DFT results

ErGa (Cmcm) by HSE06 hybrid DFT => density of states within about 0.2 eV of the Fermi level 0.451 states/eV per atom, spin polarisation near the Fermi level 36.75 %, largest spin moment on one atom 3.109 μB [measured: ordered moment = 8.7 μB (for Er, 3 K, high-resolution neutron powder diffraction)]
InTaOBr4 (C2) by HSEsol+SOC => calculated smallest direct gap 1.770 eV, hole mass (harmonic mean over directions) 0.476 m_e
TiSn₂S₆ (#162) by rev-vdW-DF2 => calculated band gap 0.0 eV
SrCaHf₂O₆ (#44), neutral Oᵢ defect, 30 atoms per supercell, pure elements as reference by DFT (PBEsol) => formation energy 0.7 eV
ordered Mg₀.₅Zn₀.₅Pd (#123), neutral Pd_{Zn} defect, simulation box of 32 atoms by r2SCAN meta-GGA => mean outward shift of the defect site's first shell of neighbours 0.023 Å, largest shift of a host atom 0.082 Å
Ba3InSe4Cl (I4/mcm), neutral In vacancy, 36-atom cell, from the pure elements by PET-OMat-S+D3(BJ) (machine-learned potential) => formation energy 3.4 eV
ZrTi₂VN₄ (#166) by HSE06 hybrid DFT (remark: doubtful: it includes the strain energy of another functional's geometry) => formation energy -1.6 eV per atom
BaSnBi2 (Cmcm) by HSE06 hybrid DFT => calculated band gap 0.0 eV
PbSe₂ (lead diselenide) (#205) by HSE06 hybrid DFT => calculated widest gap near the Fermi level 1.006 eV, calculated gap between filled and empty levels 1.006 eV
Nb2CuSi2 (Immm), (100) surface, 3.7 Å film by HSE06 hybrid DFT => calculated band gap 0.0 eV
Ca₃Ir₄Sn₄ (#217), (100) slab, t_film = 8.0 Å by r2SCAN meta-GGA => density of states within about 0.2 eV of the Fermi level 0.689 states/eV per atom
Hf₂SnS₄Se₂ (#164), P_{Se} defect, substituted fraction x = 1/8 by r2SCAN+D3(BJ) => substitution energy 1.9 eV
RbScTe₂ (#166), (11-20) slab, t_film = 4.3 Å by DFT-LDA => ionization potential 5.0 eV
Ga6Sn (P4/nbm), (101) surface, 11.8 Å film by DFT (PBEsol) (remark: doubtful) => density of states within about 0.2 eV of the Fermi level 0.383 states/eV per atom
ZnInNO (#26), (010) slab, t_film = 5.8 Å by TM (remark: doubtful: the cells may differ in a second way, such as a distortion that only some of them made, so their differences needn't come from the stated change) => electron affinity 4.5 eV
Cu₂Pd₄AuSn (#38) by r2SCAN meta-GGA => volume 15 Å³ per atom
V₂TiMoO₈ (#35), (010) slab, t_film = 9.9 Å by PET-OMat-S (machine-learned potential) => surface energy 0.6 J/m²
SrPb₃Ge₂Se₈ (#5) by r2SCAN meta-GGA (remark: doubtful) => hole mass (harmonic mean over directions) 1.350 m_e
BaSrGa4O8 (Imm2), neutral Cu interstitial, 28-atom cell by r2SCAN meta-GGA => largest shift of a host atom 0.737 Å
Zr4GeC2As (P-6m2), (11-20) surface, 5.0 Å film by PET-OMat-S (machine-learned potential) => surface energy 1.9 J/m²
CdMn₂Br₆, S_{Br} defect in a sheet, substituted fraction x = 1/24 by r2SCAN meta-GGA => lattice constant a 6.738 Å, height between the outermost atoms 3.256 Å, mean distance from the doped site to its 3 nearest neighbours 2.431 Å, change in area per atom -1.236 %
Hf2TaNbO8 (Cmm2), neutral O vacancy (site 4 of 4), 24-atom cell by HSE06 hybrid DFT (remark: doubtful: the average over energy may be far from the value at the Fermi level itself, and can even change the other way) => density of states within about 0.4 eV of the Fermi level 0.162 states/eV per atom
Sc₄NiCu₂Ga (#166) by r2SCAN+rVV10 => volume 17 Å³ per atom
Hf₄FeGa (#124) by DFT-LDA => density of states within about 0.4 eV of the Fermi level 1.094 states/eV per atom